{"compound": "NbFeSb", "space_group": "F-43m", "method": "rev-vdW-DF2", "isotropic shear modulus [GPa]": 81.6, "aggregate Young's modulus [GPa]": 211, "isotropic Poisson's ratio": 0.295, "c11 [GPa]": 320, "c12 [GPa]": 97.6, "c13 [GPa]": 97.6}
{"compound": "AlB2-type MnB2", "lab value": "volume 7.92 Å³/atom (diffraction)", "method": "PET-OMATPES (a learned potential that was trained on r2SCAN), at its own relaxed structure and not DFT's", "average volume per atom [Å^3/atom]": 8.1}